Pt2AgZn [No. 123]; AM05; volume: 14.8 Å3/atom
CaCu2SiSe4 [No. 121]; BEEF-vdW; volume: 24.3 Å3/atom
ScYO4 [No. 8]; DFT (r2SCAN); volume: 11.7 Å3/atom
Zn3SeS2 [No. 9]; Stillinger-Weber (force field); volume: 21.0 Å3/atom
KVOBr3Cl [No. 1], +1.5% biaxial strain parallel to (001); DFT (r2SCAN); volume: 27.6 Å3/atom
Sc2Ni2Te [No. 187]; DFT (r2SCAN); volume: 19.3 Å3/atom
Li3CrMo2O6 [No. 12]; DFT (r2SCAN) (remark: not the ground state; doubtful); volume: 9.1 Å3/atom
RuPSe [No. 14], under 6 GPa; DFT (r2SCAN); volume: 15.9 Å3/atom
Na2Pt2P2SO7 [Cm]; DFT (PBEsol); volume: 16.1 Å3/atom
NiGe [No. 129], -3% biaxial strain parallel to (110); DFT (r2SCAN); volume: 12.4 Å3/atom; vs experimental value: unstrained NiGe (Pnma): volume = 13.40 Å³/atom (diffraction)
3C-AlN, uniaxial strain ε = -2% along [110]; HSEsol; volume: 10.2 Å3/atom; vs experimental value: unstrained AlN (P63mc): volume = 10.43 Å³/atom (diffraction)
HfCo2Ga [No. 225], uniaxial strain ε = -3% along [111]; hybrid DFT (HSE06) (remark: doubtful); volume: 14.4 Å3/atom
LiLa2CuO2S2 [No. 115]; r2SCAN+D4; volume: 16.9 Å3/atom
wurtzite CdS; hybrid DFT (HSE06); volume: 25.5 Å3/atom; vs experimental value: volume = 25.12 Å³/atom (diffraction)
BeCd3Se4 [P-43m]; DFT (PBEsol); volume: 24.8 Å3/atom
Sc2GaN3 [I4/mmm], at 6 GPa; PET-OMat-S (machine-learned potential); volume: 10.8 Å3/atom
ZrS3 [No. 11], uniaxial strain ε = +1% along [100]; HSE06+D3; volume: 21.2 Å3/atom
Zr2Ga [No. 140]; DFT (PBEsol); volume: 19.7 Å3/atom; vs experimental value: volume = 20.39 Å³/atom (diffraction)
MoRu [No. 11]; DFT (PBEsol); volume: 14.4 Å3/atom
In7P2As2Sb3 [No. 160]; hybrid DFT (HSE06); volume: 30.4 Å3/atom
TaRuN2 [No. 25]; MACE-MPA-0 (machine-learned potential) (remark: doubtful: it relaxed to a cell whose proportions differ from the given one's by over 8%); volume: 10.3 Å3/atom
Hf2ZrSe2Te4 [No. 156]; HSE06+D3(BJ); volume: 26.7 Å3/atom
HfO2 [Pca21]; DFT (r2SCAN); volume: 11.1 Å3/atom; vs experimental value: HfO2 (P21/c): volume = 11.53 Å³/atom (diffraction)
TaNbMoRh [No. 99]; DFT (r2SCAN); volume: 16.3 Å3/atom
CaPbTe2 [Cmmm]; PET-OMat-S (machine-learned potential); volume: 34.2 Å3/atom
Li2GaVO4 [I-4]; HSEsol; volume: 10.8 Å3/atom
LaYIn2S6 [No. 31]; PET-OMat-S (machine-learned potential); volume: 23.2 Å3/atom
Y2CuAgSn [No. 38]; r2SCAN+SOC; volume: 22.5 Å3/atom
K2FBr [No. 166]; hybrid DFT (HSE06); volume: 27.2 Å3/atom
Ca2PtAuP2 [No. 187], +4.5% biaxial strain parallel to (001); HISS+SOC; volume: 21.5 Å3/atom
V2Cu3Pd3 [No. 21]; HSE03 (remark: not the ground state; doubtful); volume: 14.1 Å3/atom
half-Heusler HfIrAs; HSE12s; volume: 18.4 Å3/atom